Task: estimate the HSEsol result for SrIn₂H₂ (P-3m1, trigonal).
Answer: volume 19 Å³/atom

Task: estimate the PBEsol result for CoMn₃Ni₄ (P4/mmm, tetragonal) (remark: not the ground state).
Answer: volume 10 Å³/atom

Task: estimate the PET-OMat-S (machine-learned potential) result for ordered Ge₀.₇₅Si₀.₂₅ (R-3m, rhombohedral).
Answer: volume 23 Å³/atom

Task: estimate the HSE06 result for Sr₂Zn₃Al (Cm, monoclinic).
Answer: volume 25 Å³/atom

Q: What does PET-OMat-S (machine-learned potential) give for Hf2GeSb3 (P-4m2)?
A: The volume is 23 Å³/atom.

Experiment gives Pd (Fm-3m) a volume of 14.75 Å³/atom (diffraction).
Task: estimate the HSE06 result for dhcp palladium (P6₃/mmc, hexagonal).
Answer: volume 15 Å³/atom

Q: What does r2SCAN give for TiSi2C3 (P3m1) (at 15 GPa)?
A: The volume is 11 Å³/atom.

Q: What does LAK give for Hf3VC4 (Pm-3m)?
A: The volume is 12 Å³/atom.

Experiment gives unstrained SnO2 (P42/mnm) a volume of 11.92 Å³/atom (diffraction).
Q: What does r2SCAN+rVV10 give for stannic oxide (SnO₂) (Pbca, orthorhombic) ((001) biaxial strain, ε = +0.5%)?
A: The volume is 11 Å³/atom.

Task: estimate the MACE-MPA-0 (machine-learned potential) result for YAlN₂ (I-42d, tetragonal).
Answer: volume 13 Å³/atom

Q: What does HISS give for HfSiCSn (P3m1, trigonal)?
A: The volume is 19 Å³/atom.

Task: estimate the r2SCAN result for La₃GaO₆ (Cmc2₁, orthorhombic) (at a pressure of 12 GPa).
Answer: volume 15 Å³/atom